{"formula": "UO3", "sg": "P212121", "case": "W substituting for U, 1 in 8", "xc": "mTASK", "computed maximum gap around the Fermi energy [eV]": 2.419, "computed energy separation between the highest filled and lowest empty states [eV]": 2.419, "measured": "undoped UO3 (phase not stated): band gap 2.3 eV"}
{"formula": "AlSeO4F", "sg": "P-1, no. 2", "xc": "MS0", "computed maximum gap around the Fermi energy [eV]": 4.414, "computed energy separation between the highest filled and lowest empty states [eV]": 4.414}
{"formula": "ZrSn4S6Se4", "sg": "P3m1", "xc": "revPBE0", "computed maximum gap around the Fermi energy [eV]": 2.005, "computed energy separation between the highest filled and lowest empty states [eV]": 2.005}
{"formula": "K2InBiBr6", "sg": "R3, no. 146", "case": "Ti_Bi, 1 in 4", "xc": "DFT-LDA", "remark": "doubtful", "computed maximum gap around the Fermi energy [eV]": 1.059}
{"formula": "Y2ScAlO6", "sg": "C2/m, no. 12", "xc": "GW (G₀W₀@r²SCAN)", "computed maximum gap around the Fermi energy [eV]": 6.169, "computed energy separation between the highest filled and lowest empty states [eV]": 6.169}
{"formula": "Ti2Fe3Sb2", "sg": "R3m, no. 160", "case": "As_Sb (13-fold site), 1 in 8", "xc": "r²SCAN", "computed maximum gap around the Fermi energy [eV]": 0.909, "computed energy separation between the highest filled and lowest empty states [eV]": 0.909}
{"formula": "GaAl4PAs4", "sg": "P1, no. 1", "case": "Sb_As (site 4 of 4), 1 in 12", "xc": "r²SCAN+D3(BJ)-ATM", "computed maximum gap around the Fermi energy [eV]": 1.674, "computed energy separation between the highest filled and lowest empty states [eV]": 1.674}
{"formula": "Mg3Sn5O8", "sg": "Pm, no. 6", "case": "neutral Va_O (site 4 of 8), 32-atom cell", "xc": "DD-r²SCANH", "computed maximum gap around the Fermi energy [eV]": 1.414, "computed energy separation between the highest filled and lowest empty states [eV]": 1.414}
{"formula": "YAlN2", "sg": "Pna21, no. 33", "xc": "DD-r²SCANH", "computed maximum gap around the Fermi energy [eV]": 4.081, "computed energy separation between the highest filled and lowest empty states [eV]": 4.081}
{"formula": "C2NH8Br", "sg": "P21/m", "case": "Ge substituting for N, 1 in 4", "xc": "r²SCAN+D3(BJ)", "computed maximum gap around the Fermi energy [eV]": 4.145, "computed energy separation between the highest filled and lowest empty states [eV]": 0.178}
{"formula": "corundum-type Ga2O3", "xc": "PBE0", "computed maximum gap around the Fermi energy [eV]": 5.372, "computed energy separation between the highest filled and lowest empty states [eV]": 5.372, "measured": "band gap 5.1 eV (α, corundum)"}
{"formula": "K2TaNbO6", "sg": "Cm", "case": "Mo substituting for Ta, 1 in 4", "xc": "HSE", "computed maximum gap around the Fermi energy [eV]": 2.437, "computed energy separation between the highest filled and lowest empty states [eV]": 0.000, "net spin magnetization integrated over the cell [μB]": 1, "highest spin moment of any atom [μB]": 0.590, "measured": "undoped KTa0.5Nb0.5O3 (alloy): band gap 3.6 eV"}
{"formula": "WMoSeTe3", "case": "sheet", "xc": "rMS-RPBEl", "computed maximum gap around the Fermi energy [eV]": 1.103, "computed energy separation between the highest filled and lowest empty states [eV]": 1.103}
{"formula": "beta-BiI", "sg": "C2/m", "case": "Se substituting for I (site 2 of 2), 1 in 12", "xc": "r²SCAN+D3(BJ)", "computed maximum gap around the Fermi energy [eV]": 0.605, "computed energy separation between the highest filled and lowest empty states [eV]": 0.000, "measured": "BiI (C2/m): band gap 0.12 eV (at 316 K, by angle-resolved photoemission, on a single crystal)"}
{"formula": "AgBiSF2", "sg": "Cmcm, no. 63", "case": "Sb_S, 1 in 6", "xc": "DFT-LDA", "computed maximum gap around the Fermi energy [eV]": 0.923, "computed energy separation between the highest filled and lowest empty states [eV]": 0.104}
{"formula": "Cd4MnS4Se", "sg": "I-4, no. 82", "xc": "TASK", "computed maximum gap around the Fermi energy [eV]": 2.123, "computed energy separation between the highest filled and lowest empty states [eV]": 2.123}